When In3GaSe4 (P3m1) (-0.5% biaxial strain in the (11-20) plane) is calculated with PBE+D3(BJ), the E(ε) − E(0) is 0.271 meV/atom and the mean in-plane stress (negative in compression) is -0.289 GPa.

When YHg (Pm-3m) is calculated with LDA (VWN), the density of electronic states g(E) within roughly 0.2 eV on either side of the Fermi level is 1.210 states/eV per atom and the ⟨v<sub>F</sub>⟩ is 3.112 10⁵ m/s.

When V<sub>4</sub>CP<sub>2</sub> (P-62m, no. 189) is calculated with PBE, the mean atomic volume is 11.9 Å^3/atom.

When Pb7GeO8 (Cm) is calculated with rev-vdW-DF2, the heat of formation is -1.21 eV per atom.

We ran LDA on CuAlTe<sub>2</sub> (P3m1, no. 156) (-0.5% isotropic strain within the (0001) plane) (remark: without LO-TO splitting) and found that its highest phonon wavenumber at q = 0 (without LO–TO splitting) is 362 cm-1.

We ran PBE on rock-salt LaP (Fm-3m) (+2.4% biaxial strain in the (001) plane, other dimensions held) and found that its average nearest-neighbour interatomic distance is 3.027 Å, its minimum first-shell coordination distance d<sub>min</sub> of P is 3.027 Å and its longest P–neighbour distance in the first coordination sphere is 3.099 Å.

When B1 RbBr (pressure: 3 GPa) is calculated with r2SCAN, the mean atomic volume is 35.9 Å^3/atom. In experiments on RbBr (Fm-3m) at ambient pressure, the volume is 40.65 Å³/atom (diffraction).

When CaMgS<sub>2</sub> (Fd-3m, no. 227) is calculated with LDA (remark: doubtful: it includes the strain energy of another functional's geometry), the heat of formation is -2.04 eV per atom.